{"formula": "antifluorite rubidium sulfide", "xc": "B3LYP", "heat of formation [eV atom⁻¹]": -1.21, "experiment": "formation enthalpy -361 kJ/mol (298 K)"}
{"formula": "rock-salt strontium telluride", "sg": "No. 225", "xc": "SCAN", "shear modulus (isotropic average) [GPa]": 23.4, "E (polycrystalline average) [GPa]": 58.1, "isotropic Poisson's ratio": 0.241, "C11 [GPa]": 88.2, "C12 [GPa]": 11.9, "C13 [GPa]": 11.9}
{"formula": "baddeleyite (zirconia)", "xc": "rVV10", "C33 [GPa]": 240, "C44 [GPa]": 77.1, "C66 [GPa]": 117}
{"formula": "cubic ceria", "case": "r2SCAN-optimized structure", "xc": "r2SCAN with independent particles and HSE06's gap, where absorption reaches 1 per μm", "remark": "by direct transitions alone, 0.17 eV above the indirect gap", "calculated E_g (optical) [eV]": 3.69, "experiment": "band gap 3.23 eV (fluorite, diffuse reflectance)"}
{"formula": "Heusler Fe2SnV", "xc": "LAK", "atomic volume [A^3/atom]": 15.9, "experiment": "volume 13.23 Å³/atom (diffraction)"}
{"formula": "rock-salt lithium bromide", "xc": "MS2", "shear modulus (isotropic average) [GPa]": 19.6, "E (polycrystalline average) [GPa]": 48.7, "isotropic Poisson's ratio": 0.244, "C11 [GPa]": 53.3, "C12 [GPa]": 20.9, "C13 [GPa]": 20.9, "experiment": "shear modulus 14.7 GPa (rock salt, 300 K, Hill average of single-crystal elastic constants, ultrasonic pulse), Young's modulus 37.67 GPa (NaCl structure, polycrystal, 298 K, Voigt-Reuss-Hill average of single-crystal constants, from single-crystal elastic constants), Poisson's ratio 0.256 (298 K, isotropic value quoted from compiled elastic data), C11 39.4 GPa (single crystal, 298 K), C12 18.8 GPa (single crystal, 298 K)"}
{"formula": "B2 TiCo", "sg": "Pm-3m", "xc": "BLYP", "local spin moment on Ti [Bohr magnetons]": 0.02, "local spin moment on Co [Bohr magnetons]": 0.97}
{"formula": "α-cadmium arsenide", "sg": "No. 142", "xc": "GGA-PBE", "length of lattice vector a [Å]": 12.873, "cell parameter along the c axis [Å]": 25.946, "experiment": "a = 12.67, c = 25.48 Å (α, body-centered tetragonal, single crystal, X-ray Weissenberg photographs)"}
{"formula": "alpha-zinc phosphide", "sg": "No. 137", "xc": "r2SCAN+D4", "calculated E_g (direct) [eV]": 0.68, "experiment": "band gap 1.5 eV (tetragonal, direct)"}
{"formula": "As2Mn2Zn", "sg": "No. 164", "xc": "LDA", "remark": "it relaxed far from the starting structure", "atomic volume [A^3/atom]": 14.9, "experiment": "volume 19.13 Å³/atom (diffraction)"}
{"formula": "Fe4P12Pr", "sg": "No. 204", "xc": "rVV10", "remark": "4f moments left out", "total magnetic moment per atom [μ_B/atom]": 0.00}
{"formula": "CsMnBr3 (cesium manganese bromide)", "sg": "No. 194", "xc": "r2SCANh", "calculated energy band gap [eV]": 4.59}